Task: estimate the r²SCAN result for VCoB₃ (Cmcm).
Answer: calculated density 6.14 g cm⁻³, energy above the convex hull of competing phases -19 meV per atom, cohesive energy 6.19 eV atom⁻¹ and D(EF) 0.34 per eV per atom

Q: What does r²SCAN give for La₂Zn₁₇ (R-3m)?
A: The E_form is -0.30 eV atom⁻¹.
In the lab, La2Zn17 (R-3m) shows a formation enthalpy of -473.2 kJ/mol (powder, 298 K, solution calorimetry in liquid tin).

Q: What does HSE06 give for AuO (C2/m)?
A: The theoretical direct gap Eg^dir is 1.35 eV.

Task: estimate the r²SCAN+rVV10 result for Ag3Au2In5Se10 (P1).
Answer: net spin moment 0.00 Bohr magnetons per atom

Q: What does r²SCAN+rVV10 give for IrTeCl (Pmmn) (without spin polarization)?
A: The calculated density is 8.38 g cm⁻³, the cohesive energy is 4.26 eV atom⁻¹ and the D(EF) is 0.05 per eV per atom.

Task: estimate the r²SCAN result for Be₃SiB₂ (P-4m2).
Answer: calculated density 2.48 g cm⁻³, energy above the convex hull of competing phases 14 meV per atom and cohesive energy 4.78 eV atom⁻¹

Q: What does r²SCAN give for Sc₂Be₃Zn (P6₃/mmc)?
A: The atomic volume is 13.8 Å^3/atom.

Q: What does r²SCAN+rVV10 give for AgSrLuTe3 (Cmcm)?
A: The atomic volume is 29.8 Å^3/atom.

Q: What does r²SCAN+U give for Ba4Co2Ga2O11 (R-3m)?
A: The maximum local magnetic moment is 2.89 μB, the saturation magnetic polarisation Js is 0.00 T and the energy of the lowest non-ferromagnetic order relative to the ferromagnetic state is -41 meV per magnetic atom.

Q: What does r²SCAN+rVV10 give for BaHgS₂ (Pmc2₁)?
A: The atomic volume is 27.8 Å^3/atom.
Experimentally, BaHgS2 (Pmc21) has a volume of 27.86 Å³/atom (296 K, diffraction).

Q: What does r²SCAN give for Tl₂MnCl₆ (Fm-3m)?
A: The net spin moment is 0.00 Bohr magnetons per atom.

Q: What does PBE give for SrMoSiN₄ (I-4)?
A: The calculated density is 3.83 g cm⁻³ and the cohesive energy is 5.60 eV atom⁻¹.

Task: estimate the r²SCAN result for CePd6Sb (P63/mmc).
Answer: calculated density 11.01 g cm⁻³, energy above the convex hull of competing phases 49 meV per atom, cohesive energy 4.47 eV atom⁻¹ and D(EF) 0.75 per eV per atom

Q: What does r²SCAN give for KTiO₂F perovskite (P4/mmm)?
A: The calculated density is 3.76 g cm⁻³, the energy above the convex hull of competing phases is 111 meV per atom and the cohesive energy is 5.50 eV atom⁻¹.
In the lab, KTiO2F (cubic perovskite, Pm-3m) shows a density of 3.68 g/cm³ (X-ray density).

Q: What does the learned potential PET-OMATPES, at its own relaxed structure and not DFT's give for Pa₂Co₅B₄ (Fmmm)?
A: The MLIP-relaxed volume is 11.23 Å^3/atom, the formation energy from a machine learning potential at its own optimized geometries is -0.439 eV atom⁻¹ and the formation energy with respect to competing phases, with relaxations and energies from the same ML interatomic potential is 39 meV per atom.

Task: estimate the r²SCAN result for mohite (Cu₂SnS₃).
Answer: calculated density 4.74 g cm⁻³, energy above the convex hull of competing phases 20 meV per atom and cohesive energy 3.72 eV atom⁻¹
In the lab, it shows a density of 4.708 g/cm³ (monoclinic, X-ray density).